- Au2SiS3 (space group Cc): r²SCAN computed band gap 2.0 eV
- Cu2CaGeSe4 (space group I-42m): B3PW91 computed band gap 2.1 eV
- SrRhGe3 (space group I4mm), at 7.5 GPa: r2SCAN+SOC computed band gap 0.0 eV
- InAl3P2As2 (space group R3m), P = 6 GPa: LDA computed band gap 1.0 eV
- Co2FeZn (space group P4/mmm): HSE06 (remark: doubtful: it relaxed to a cell whose proportions differ from the given one's by over 8%) computed band gap 0.0 eV
- HfGeO4 (space group I41/amd): QSGW computed band gap 7.6 eV
- calcium ferrite-type SrIn2O4: BLYP computed band gap 2.1 eV; vs expt.: band gap 3.8 eV (orthorhombic, powder, UV-vis diffuse reflectance)
- SrMgAg2Ga2 (space group P-3m1): GGA-PBEsol computed band gap 0.0 eV
- BaLaAu2As2 (space group P-3m1): HSE06 computed band gap 0.0 eV
- Sr2InSbO6 (space group C2/m): DD-RSH-CAM+SOC computed band gap 5.1 eV; vs expt.: Sr2InSbO6 (P21/c): band gap 4.2 eV (powder, diffuse reflectance)
- hexagonal CrSi2, under uniaxial strain of +4.5% in the [11-20] direction, other dimensions fixed: MVS computed band gap 0.2 eV; vs expt.: unstrained CrSi2 (C40, P6222): band gap 0.35 eV (thermal gap, resistivity and Hall effect)
- ZrPdCuSn (space group F-43m): AM05 computed band gap 0.0 eV
- Cd2Fe3Si (space group R-3m): HISS computed band gap 0.0 eV
- Mg2EuAs2 (space group P-3m1): HSE06 (remark: doubtful) computed band gap 1.1 eV
- HfZrW2V4Ge4 (space group I4mm): HISS computed band gap 0.0 eV
- half-Heusler LuPdBi: HSEsol computed band gap 0.0 eV
- SrPdZn4 (space group F-43m): HISS+SOC computed band gap 0.0 eV
- CoAuIn3 (space group P3m1): v2-sregTM computed band gap 0.0 eV
- RbCN (space group Pmmn): HSE06 computed band gap 6.9 eV
- CaAl2As2 (space group R-3m), with the lattice vectors of CaIn2As2: GGA-PBEsol (remark: doubtful: the gap is so narrow that the bands may be crossed or inverted) computed band gap 0.1 eV
- In3AlAsSb3 (space group Amm2): r²SCAN (remark: doubtful: the gap is so narrow that the bands may be crossed or inverted) computed band gap 0.1 eV
- YSF (space group Pnma): HSE06 computed band gap 3.9 eV
- AlGa2SbO7 (space group Cm): HSE06 computed band gap 3.7 eV
- SrTiPt (space group P4/nmm): HSE06 computed band gap 0.0 eV